When rhombohedral Ba<sub>2</sub>BiSbO<sub>6</sub> [R-3] is calculated with DFT-LDA, the mean atomic volume is 15.1 Å3/atom. Experimentally, it has a volume of 15.66 Å³/atom (diffraction).
We ran CHGNet 0.3.0 (machine-learned potential) on Si3C [Imm2] and found that its mean atomic volume is 14.7 Å3/atom.